Relaxed structures from a DFT study of AlP (F-43m) with Mg on 1.56% of the Al sites (3.8×10²⁰ cm⁻³); periodic array of neutral dopants, at the undoped r2SCAN lattice

They can include metastable forms, forms that only their symmetry keeps from distorting, and reference structures, such as a clean host or a free molecule. Many lattices were held, and may come from another functional.

A doped cell (63 Al, 1 Mg and 64 P atoms), relaxed in r2SCAN on the undoped crystal's lattice:
128
Lattice="0 10.9567 10.9567 10.9567 0 10.9567 10.9567 10.9567 0" pbc="T T T"
Mg 0 0 0
Al 2.747 2.747 0.015
Al 8.21 8.21 0.015
P 1.436 1.436 1.436
P 4.121 4.121 1.372
P 6.835 6.835 1.372
P 9.521 9.521 1.436
Al 2.747 0.015 2.747
Al 0.015 2.747 2.747
Al 5.479 2.739 2.739
Al 2.739 5.479 2.739
Al 8.218 5.478 2.739
Al 5.478 8.218 2.739
Al 10.942 8.21 2.747
Al 8.21 10.942 2.747
P 4.121 1.372 4.121
P 1.372 4.121 4.121
P 6.848 4.109 4.109
P 4.109 6.848 4.109
P 9.585 6.835 4.121
P 6.835 9.585 4.121
P 12.327 9.587 4.105
P 9.587 12.327 4.105
Al 2.739 2.739 5.479
Al 8.218 2.739 5.478
Al 5.478 5.478 5.478
Al 2.739 8.218 5.478
Al 8.218 8.218 5.479
Al 13.693 8.22 5.476
Al 10.957 10.957 5.471
Al 8.22 13.693 5.476
P 6.835 1.372 6.835
P 4.109 4.109 6.848
P 9.585 4.121 6.835
P 1.372 6.835 6.835
P 6.848 6.848 6.848
P 12.329 6.848 6.848
P 4.121 9.585 6.835
P 9.588 9.588 6.848
P 15.065 9.585 6.848
P 6.848 12.329 6.848
P 12.325 12.325 6.848
P 9.585 15.065 6.848
Al 8.21 0.015 8.21
Al 5.478 2.739 8.218
Al 10.942 2.747 8.21
Al 2.739 5.478 8.218
Al 8.218 5.479 8.218
Al 13.693 5.476 8.22
Al 0.015 8.21 8.21
Al 5.479 8.218 8.218
Al 10.957 8.217 8.217
Al 16.438 8.22 8.22
Al 2.747 10.942 8.21
Al 8.217 10.957 8.217
Al 13.697 10.957 8.217
Al 5.476 13.693 8.22
Al 10.957 13.697 8.217
Al 8.22 16.438 8.22
P 9.521 1.436 9.521
P 1.436 9.521 9.521
P 6.835 4.121 9.585
P 12.327 4.105 9.587
P 4.121 6.835 9.585
P 9.588 6.848 9.588
P 15.065 6.848 9.585
P 6.848 9.588 9.588
P 12.327 9.587 9.587
P 17.808 9.587 9.587
P 4.105 12.327 9.587
P 9.587 12.327 9.587
P 15.066 12.325 9.588
P 6.848 15.065 9.585
P 12.325 15.066 9.588
P 9.587 17.808 9.587
Al 8.21 2.747 10.942
Al 2.747 8.21 10.942
Al 10.957 5.471 10.957
Al 8.217 8.217 10.957
Al 13.697 8.217 10.957
Al 5.471 10.957 10.957
Al 10.957 10.957 10.957
Al 16.442 10.957 10.957
Al 8.217 13.697 10.957
Al 13.697 13.697 10.957
Al 10.957 16.442 10.957
Al 16.435 16.435 10.961
P 9.587 4.105 12.327
P 6.848 6.848 12.329
P 12.325 6.848 12.325
P 4.105 9.587 12.327
P 9.587 9.587 12.327
P 15.066 9.588 12.325
P 6.848 12.325 12.325
P 12.327 12.327 12.327
P 17.808 12.327 12.327
P 9.588 15.066 12.325
P 15.065 15.065 12.329
P 12.327 17.808 12.327
Al 8.22 5.476 13.693
Al 5.476 8.22 13.693
Al 10.957 8.217 13.697
Al 8.217 10.957 13.697
Al 13.697 10.957 13.697
Al 10.957 13.697 13.697
Al 16.438 13.693 13.693
Al 13.693 16.438 13.693
P 9.585 6.848 15.065
P 6.848 9.585 15.065
P 12.325 9.588 15.066
P 9.588 12.325 15.066
P 15.065 12.329 15.065
P 12.329 15.065 15.065
P 17.805 15.065 15.065
P 15.065 17.805 15.065
Al 8.22 8.22 16.438
Al 10.957 10.957 16.442
Al 16.435 10.961 16.435
Al 13.693 13.693 16.438
Al 10.961 16.435 16.435
Al 16.435 16.435 16.435
Al 21.909 16.435 16.435
Al 16.435 21.909 16.435
P 9.587 9.587 17.808
P 12.327 12.327 17.808
P 15.065 15.065 17.805
P 17.805 17.805 17.805
Al 16.435 16.435 21.909
